First-principles data

According to r2SCAN, Nb12GaGe2Te [Fm-3, #202] has a magnetic moment of 0.0 μ_B/atom.
According to r2SCAN, Nb2Se3 [P2_1/m, #11] has a calculated VBM–CBM gap of 0.0 eV. Experimentally, it has a band gap of 0 eV (a metal, no gap).